DFT results

[non-SCC DFTB (tight binding)] alpha-cristobalite silica, -1% strain applied along the [110] axis: volume = 13.4 Å³/atom; vs measured: unstrained SiO2 (P41212): volume = 14.11 Å³/atom (10 K, diffraction)
[DFT (r2SCAN)] rhombohedral zirconium tin sulfide (ZrSn3S8) [R-3m, no. 166]: energy of formation = -0.79 eV/atom
[DFT (PBE)] orthorhombic calcium zinc fluoride (Ca3ZnF8) [Cmmm, no. 65], (100) plane strained biaxially by -1.2%: mean electron mass = 0.61 m_e
[DFT (r2SCAN)] TaW2Mo3C6 [P3m1], -0.75% biaxial strain in the (0001) plane: density of states within about 0.4 eV of the Fermi level = 0.262 states/eV per atom, energy relative to the unstrained cell = 3.108 meV/atom, mean in-plane stress, positive in tension = -6.307 GPa
[SevenNet-l3i5 (machine-learned potential)] VOCl (vanadium(III) oxychloride), 2D form, +1% in-plane biaxial strain: energy relative to the unstrained cell = 1.690 meV/atom, mean in-plane stress, positive in tension = 1.236 N/m
[DFT (r2SCAN)] TaMoN2 [P3m1], +1% uniaxial strain along [0001]: density of states within about 0.2 eV of the Fermi level = 0.310 states/eV per atom
[SevenNet-l3i5 (machine-learned potential)] orthorhombic Sn3PbSeS3 [Immm, no. 71]: volume = 26.1 Å³/atom
[rev-vdW-DF2] hexagonal NbMoSe2Te2 [P-6m2, no. 187]: volume = 23.3 Å³/atom
[DFT (PBEsol)] wurtzite BeO [P63mc], +0.8% biaxial strain in the (10-10) plane: energy relative to the unstrained cell = 1.183 meV/atom, mean in-plane stress, positive in tension = 3.834 GPa
[vdW-DF] rhombohedral tungsten tantalum sulfide (WTaS4) [R3m, no. 160]: density of states within about 0.2 eV of the Fermi level = 0.385 states/eV per atom
[DFT (r2SCAN)] Sn4C3Ge [P-4m2]: bulk modulus = 104 GPa
[DFT (r2SCAN)] hexagonal intermetallic BaAu5 [P6/mmm, no. 191], +1.5% strain applied along the [1-100] axis (remark: doubtful): lattice constant c = 4.538 Å; vs measured: unstrained BaAu5 (CaZn5 type, P6/mmm): a = 5.69, c = 4.54 Å
[PET-MAD-S 1.6 (machine-learned potential)] Au3In3N2Bi2 [P4mm]: energy of formation = 0.48 eV/atom
[DFT (r2SCAN)] trigonal LiSbTe2 [P-3m1, no. 164], -3% axial strain along [0001] at fixed cross-section: calculated smallest direct gap = 0.928 eV
[DFT (r2SCAN)] trigonal silver lead oxide (Ag5Pb2O6) [P-31m, no. 162]: density of states within about 0.4 eV of the Fermi level = 0.107 states/eV per atom
[DFT (r2SCAN)] rhombohedral sodium vanadium oxide (Na7VO6) [R3, no. 146]: largest spin moment on one atom = 0.000 μB